Computed values

According to PBE, a nanosheet of Zn2CuI6 (constrained to the CuNi2I6 lattice) (remark: doubtful) has a DOS at the Fermi level of 0.302 states/eV per atom, a spin polarisation in the vicinity of the Fermi level of -56.62 % and a largest single-site spin moment (m_max) of 0.227 μB.
Measurements on InN (F-43m) find a highest zone-centre phonon of 457 cm⁻¹ (film, Raman scattering). At the PBE+D3 level, wurtzite InN in P63mc (remark: without LO-TO splitting) shows a highest optical phonon frequency at Γ of 541 1/cm.
According to r²SCAN, Sn2Bi3Cu3 in P4mm has a ρ_calc of 9.641 g/cm^3, an average nearest-neighbour interatomic distance of 2.935 Å, a lattice parameter along the a axis of 3.395 Å, a cell length c of 15.76 Å and a d_avg (Bi site to first-shell neighbours) of 3.348 Å.
According to PBEsol, GaIn2P3 in Imm2 has a polycrystalline shear wave velocity of 2.854 km s⁻¹ and an elastic Debye temperature θD of 330.3 K.
According to PET-OMat-S (machine-learned potential), AlCuAsCl in R3m (ε_biax = +2.4% in the (0001) plane, all other strains zero) has an elastic strain energy of 9.480 meV/atom and a direction-averaged in-plane stress σip (positive for tension) of 2.640 GPa.
At the WC level, W2TeO9 in P4/mmm shows a mean density of states in a window of roughly ±0.4 eV centred on EF of 0.183 states/eV per atom.
According to GW (G0W0 from PBE), BiSbO3 in R-3 has a theoretical smallest direct gap of 3.327 eV.
Measurements on GeBi2Te4 (R-3m) find a volume of 29.61 Å³/atom (diffraction). At the LDA level, GeBi2Te4 in I-4m2 shows an atomic volume of 32.1 Å3/atom.
According to LDA, CrGaS2Cl2 in Pmm2 has a magnetic moment of 0.50 Bohr magnetons per atom.
At the r²SCAN level, MoOsK2O6 in P4/mmm shows a formation energy per atom of -1.85 eV/atom.
In the lab, NaPt3B (P6/mmm) shows a = 5.547, c = 5.504 Å (diffraction). According to r²SCAN, NaPt3B in P6/mmm has a lattice parameter along the a axis of 5.554 Å, a cell length c of 5.541 Å, a ρ_calc of 13.89 g/cm^3 and an average nearest-neighbour interatomic distance of 2.273 Å.
At the GFN1-xTB (tight binding) level, Mo2W2S3Se5 in P3m1 (biaxial ε∥ = -2%, (0001) plane) shows an electron effective mass of 0.94 m_0.
Experimentally, WN (P-6m2) has a bulk modulus of 383 GPa. At the PBEsol level, WN in P63mc shows a bulk modulus K of 323 GPa.
At the LDA level, GaIn4As2Sb3 in R3m shows an atomic volume of 30.3 Å3/atom.
At the AM05 level, ZrGeSi2O8 in C2 (C2 order with 50% unlike pairs) (remark: doubtful: it includes the strain energy of another functional's geometry) shows an energy difference ΔE with respect to the C2 arrangement having 100% dissimilar-atom pairs of -0.727 meV/atom.
At the PBEsol level, TaAlCa2O6 in P4/mmm shows a second-order elastic constant C33 of 323.9 GPa, a second-order elastic constant C44 of 84.46 GPa, a νH of 0.259, a longitudinal wave velocity of the polycrystalline aggregate of 7.767 km s⁻¹, a polycrystalline shear wave velocity of 4.431 km s⁻¹ and an elastic Debye temperature θD of 648.6 K.
According to PBEsol, SnCdSe2 in P3m1 (constrained to the CdZnSe2 lattice) has a wavenumber of the lowest-lying optical phonon at the Brillouin zone centre (negative if imaginary) of -54.97 1/cm.
According to PBE+D3(BJ), In3GaSe4 in Pm (remark: doubtful: the gap is so narrow that the bands may be inverted) has a reciprocal of the direction-averaged inverse hole effective mass of 0.108 m_0.
According to PBE, BiSnMn in Fmmm (ε_biax = -2.25% in the (010) plane, all other strains zero) has a magnetic moment of 0.97 Bohr magnetons per atom.
According to MACE-MPA-0 (machine-learned potential), SrAl2PbO6 in Imm2 has a wavenumber of the lowest-lying optical phonon at the Brillouin zone centre (negative if imaginary) of -86.92 1/cm.
According to SCAN, AlInN2 in P-6m2 (at 8 gigapascals) has an electron effective mass of 0.18 m_0.
At the PBEsol level, Zn2SSe in P3m1 shows an atomic volume of 20.8 Å3/atom.
According to r²SCAN, a nanosheet of MoWSe4 has an ionization potential of 5.44 eV.
When unstrained GaSb (F-43m) is measured, the band gap is 0.8 eV (80 K, optical absorption edge). According to B3LYP, GaSb-I (+3% axial strain along [110] at fixed cross-section) has a theoretical smallest direct gap of 0.489 eV.
According to revPBE, Ca2N in R-3m has a theoretical band gap of 0.00 eV.
At the SevenNet-l3i5 (machine-learned potential) level, GaInAsSb in P3m1 (biaxial ε∥ = +0.8%, (10-10) plane) shows an elastic strain energy of 0.794 meV/atom and a direction-averaged in-plane stress σip (positive for tension) of 0.524 GPa.
At the GW (G0W0 from PBE) level, Al2YScN4 in Pm shows a theoretical band gap of 3.22 eV.
At the revPBE level, SnMgAs2 in R3m (remark: doubtful) shows a mean density of states in a window of roughly ±0.2 eV centred on EF of 0.054 states/eV per atom.
At the LDA level, Y2MgTe4 in P-6m2 shows a reciprocal of the direction-averaged inverse hole effective mass of 0.680 m_0.
As measured, GeO2 (P42/mnm) has a volume of 9.26 Å³/atom (diffraction). At the r²SCAN level, GeO2 in Pa-3 shows an atomic volume of 8.6 Å3/atom.
As measured, TiN (Fm-3m) has a bulk modulus of 318 GPa (rock-salt). According to PBE, rock-salt TiN in Fm-3m has a bulk modulus K of 280 GPa.
According to SevenNet-l3i5 (machine-learned potential), GeSb2O6 in R3 has a polycrystalline shear modulus in the Voigt-Reuss-Hill approximation of 29.37 GPa, a Young's modulus (Voigt–Reuss–Hill average) of 76.28 GPa, a second-order elastic constant C11 of 93.80 GPa, a second-order elastic constant C12 of 61.12 GPa, a second-order elastic constant C13 of 15.85 GPa and a second-order elastic constant C33 of 202.7 GPa.